compound  symmetry  case  method  remark  highest zone-center phonon [cm⁻¹]  observed
Ga2InAs3  Imm2, No. 44  +1% equibiaxial strain in (010), other strain components zero  GGA-PBEsol  without LO-TO splitting  250  -
Li2O  Pn-3m, No. 224  -  WC  without LO-TO splitting  745  Li2O (antifluorite, Fm-3m): highest zone-centre phonon = 520 cm⁻¹ (powder, Raman spectroscopy)
In2Zr3Sr3N2  P-4m2, No. 115  -  PET-OMat-S (machine-learned potential)  without LO-TO splitting  501  -
3C-SiC  F-43m  at 5 GPa  GGA-PBE  without LO-TO splitting  797  SiC (3C (zinc blende), F-43m) at ambient pressure: highest zone-centre phonon = 797.5 cm⁻¹ (292 K, FTIR reflectance)